| Compound | Space group | Case | measured | Method | Remark | Result |
|---|---|---|---|---|---|---|
| TiFe$_2$Ga | Fm$\bar{3}$m | - | a = 5.854 Å (diffraction) | r2SCAN meta-GGA | doubtful: the cell may not be fully relaxed | a-axis length 5.786 Å |
| ordered In$_{0.25}$Ga$_{0.75}$P$_{0.5}$Sb$_{0.5}$ | R3m | - | - | r2SCAN meta-GGA | - | a-axis length 4.163 Å; lattice constant c 41.29 Å |
| Ru4Zn2SnGe | P4/mmm | Sb substituting for Sn, 1 in 4 | - | r2SCAN meta-GGA | - | a-axis length 4.296 Å; lattice constant c 6.116 Å; average bond length at the dopant site (14 nearest neighbors) 2.833 Å; relative change in volume per atom -0.120 % |
| D019 MoCo$_3$ | P6$_3$/mmc | vanadium substitutional on Mo, substitution level 1/6 | - | GGA-PBEsol | - | a-axis length 5.019 Å; lattice constant c 4.018 Å; average bond length at the dopant site (12 nearest neighbors) 2.491 Å; relative change in volume per atom -0.921 % |